DFT results

SnMoS4 [P-6m2, no. 187] was studied in PBE+D3(BJ), where its min. optical phonon freq. at Γ (imag. as negative) equals 36.85 cm⁻¹.

Within DFT (PBEsol), Ge2Sc2SeTe4 [Cm] is found to have a ΔH_f of -0.74 eV/atom.

Within PBE+D3(BJ), ordered SnS1.5Se0.5 [P3m1, no. 156] (at 1.5 GPa) is found to have a min. optical phonon freq. at Γ (imag. as negative) of 35.69 cm⁻¹.

Within MACE-MPA-0 (machine-learned potential), WTiGe2Si2 [P4mm, no. 99] is found to have an average volume per atom of 14.6 Å³ per atom.

Within DFT (PBEsol), In3GaAs4 [R3m] is found to have a min. optical phonon freq. at Γ (imag. as negative) of 35.49 cm⁻¹.

ordered GeS0.125Se0.875 [Cm, no. 8] (under biaxial strain of +2.4% in the (001) plane) was studied in HSE06@PBE, where its computed band gap E_g equals 1.51 eV.

Within PET-OMat-S (machine-learned potential), Ba2HfTe4 [I4/mmm] (+0.8% biaxial strain in the (001) plane) is found to have an average volume per atom of 39.4 Å³ per atom.

Within PET-OMat-S (machine-learned potential), ordered CoSi0.25Ge0.75 [R3, no. 146] is found to have an elastic stiffness c44 of 70.96 GPa.

Within DFT (PBE), ordered Sc0.25In0.75N [Pm-3m, no. 221] (uniaxially strained by +2.4% along [111]) is found to have a min. optical phonon freq. at Γ (imag. as negative) of 112.3 cm⁻¹.

LaYAl2O6 [I-42m, no. 121] (under biaxial strain of +0.8% in the (001) plane) was studied in DFT (PBEsol), where its computed minimum vertical band gap equals 3.676 eV.

wurtzite InN [P63mc] (-2.25% biaxial strain in the (0001) plane) was studied in DFT (PBEsol) (remark: without LO-TO splitting), where its highest phonon wavenumber at q = 0 (without LO–TO splitting) equals 587 cm⁻¹. In experiments on InN (F-43m), the highest zone-centre phonon is 457 cm⁻¹ (film, Raman scattering).

La2C3 [I-43d] (+1.6% biaxial strain in the (001) plane) was studied in PET-MAD-S 1.6 (machine-learned potential), where its average volume per atom equals 17.4 Å³ per atom. Measurements on unstrained La2C3 (I-43d) find a volume of 17.14 Å³/atom (diffraction).